Calculated properties

| Formula | Space group | System | Theory | Remark | Result | experiment |
|---|---|---|---|---|---|---|
| TlIn₄I₅ | Immm | (100) facet, 4.8 Å slab | WC | - | theoretical VBM–CBM gap 2.71 eV | - |
| Cs₂KI₃ | P-3m1 | (11-20) facet, 10.5 Å slab | rVV10 | - | CBM depth below vacuum 2.11 eV | - |
| Ag₃AsO₄ | P-1 | - | LAK | - | theoretical largest eigenvalue gap in the neighborhood of the Fermi level 0.506 eV; theoretical gap between the highest occupied and lowest unoccupied levels 0.506 eV | Ag3AsO4 (P-43n): band gap = 1.55 eV (powder, diffuse reflectance) |
| CsRbIn2O2 | Cm | (010) surface, 7.1 Å film | DFT (PBEsol) | doubtful: the cells may differ in a second way, such as a distortion that only some of them made, so their differences needn't come from the stated change | E_vac − E_VBM 3.40 eV | - |
| SnPbGeBr₆ | P312 | - | rev-vdW-DF2 | - | formation energy -0.98 eV atom⁻¹ | - |
| Pd₃Ag₂Sn | P2/m | - | hybrid DFT (HSE06) | - | average DOS within approximately ±0.4 eV of the Fermi level 0.262 states/eV per atom | - |
| Mg₃PdAl₃Ge₂ | P-62m | (10-10) facet, 11.7 Å slab | WC | - | theoretical VBM–CBM gap 0.00 eV | - |
| ScTi3In3 | P63/m | (10-11) surface, 7.8 Å film | DFT (r2SCAN) | - | average DOS within approximately ±0.2 eV of the Fermi level 1.047 states/eV per atom | - |